Calculations on Al3O3N [R-3m] with r2SCAN+rVV10 yield a magnetic moment per atom of 0.00 μB/atom.
With r2SCAN+rVV10, we obtain for the (10-11) surface of RbCeTe2 [R-3m] an E_surf of 0.53 J/m^2.
Calculations on Cd2GeSiP4 [I-4] with HSE06 hybrid DFT yield a calculated energy band gap of 2.09 eV.
With r2SCAN meta-GGA, we obtain for ZnBeSi2As4 [I-4] a ρ of 4.43 g cm⁻³ and a decomposition energy (negative if stable) of 10 meV per atom.
Calculations on Pd5ScTe [P4/mmm] with r2SCAN meta-GGA yield a magnetic moment per atom of 0.00 μB/atom.
With r2SCAN meta-GGA, we obtain for the (10-10) surface of Ba3InRu2O9 [P63/mmc] (remark: may be polar) an E_surf of 1.38 J/m^2.
Calculations on CoTeO4 [P2_1/c] with r2SCAN+U yield an enthalpy of formation of -1.26 eV per atom.
With HSE06+D3, we obtain for In2CdGeSb4 [I-42m] a calculated direct band gap of 0.46 eV, a calculated energy gap including spin-orbit interaction of 0.24 eV, a ρ of 5.91 g cm⁻³ and a decomposition energy (negative if stable) of 49 meV per atom.
With r2SCAN+rVV10, we obtain for AgLiI2 [I-42d] a magnetic moment per atom of 0.00 μB/atom.
Calculations on Ni4Mg9Sc11 [Cmmm] with r2SCAN+rVV10 yield a shear modulus of 26 GPa and a Young's modulus of 68 GPa.
Calculations on Al2Ti3O [P4_132] with r2SCAN+rVV10 yield a ρ of 4.37 g cm⁻³, a decomposition energy (negative if stable) of -48 meV per atom, a cohesion energy of 5.49 eV per atom and a DOS at the Fermi level of 0.37 per eV per atom.
With r2SCAN+U, without spin-orbit coupling, at 300 K, we obtain for BiCo8O16P3F4 [P1] an electron density-of-states effective mass of 0.86 m₀ and a density of states effective mass of holes mdh of 8.66 m₀.
With r2SCAN+rVV10, we obtain for CuGd3O6 [P-1] a ρ of 7.95 g cm⁻³, a decomposition energy (negative if stable) of 10 meV per atom and a cohesion energy of 6.44 eV per atom.
With r2SCAN meta-GGA, we obtain for Sc2PbO2 [I4/mmm] an enthalpy of formation of -2.68 eV per atom.
Calculations on Ni2MgF6 [P4_2/mnm] with HSE06 hybrid DFT yield a calculated direct band gap of 6.53 eV.
Calculations on AlLa4LiO8 [Cmmm] with HSE06 hybrid DFT yield a calculated direct band gap of 3.89 eV.
Calculations on La2SbTe3(112) surface [P4/nmm] with r2SCAN+rVV10 yield a WF of 4.11 eV.
Calculations on Fe5B2 [C2/c] with r2SCAN meta-GGA yield an enthalpy of formation of -0.15 eV per atom.
With r2SCAN meta-GGA, we obtain for barium hexafluoroiridate(IV) [R-3] a bulk modulus B of 43 GPa.
Calculations on Ru5Ni [P-62m] with r2SCAN meta-GGA yield an enthalpy of formation of 0.05 eV per atom.
Calculations on tsumoite (bismuth monotelluride) with optB86b-vdW yield a volume per atom of 34.7 Å3/atom. Experiment gives it a volume of 33.94 Å³/atom (diffraction).
Calculations on calcite-type FeBO3 [R-3c] with r2SCAN meta-GGA yield an enthalpy of formation of -2.12 eV per atom.
Calculations on ordered Hf0.8Ti0.2C(001) surface [I4/m] with the study of adsorption in HSE06 (starting from r2SCAN's structures) yield a HSE06 adsorption energy of O of 0.062 eV.
Calculations on Hf3Ge2 [P4/mbm] with DFT (PBEsol) yield a bulk modulus B of 143 GPa.
Calculations on Sn2Ba3O7 [I4/mmm] with r2SCAN+rVV10 yield an enthalpy of formation of -2.64 eV per atom.
With DFT (PBEsol), we obtain for cubic MoBaO3(210) surface a WF of 2.42 eV.
With r2SCAN+U, we obtain for SnFe10Pb3O20 [C2/m] a volume per atom of 13.9 Å3/atom.
With r2SCAN meta-GGA, we obtain for ordered Sr0.5Ca0.5O(010) surface [Pnma] an E_surf of 1.09 J/m^2.
With r2SCANh, we obtain for Zn16Mg7CaAs16 [C2/m] an enthalpy of formation of -0.51 eV per atom.
Calculations on Ag2PbGeS4 [Ama2] with HSE06 hybrid DFT yield a volume per atom of 23.4 Å3/atom.
Calculations on Cd3PrP3 [P6_3/mmc] with r2SCAN+rVV10 yield an enthalpy of formation of -0.62 eV per atom.
Calculations on Ag8Cd3Sn4VSe12S4 [Cm] with HSE06 hybrid DFT yield a calculated energy band gap of 0.53 eV.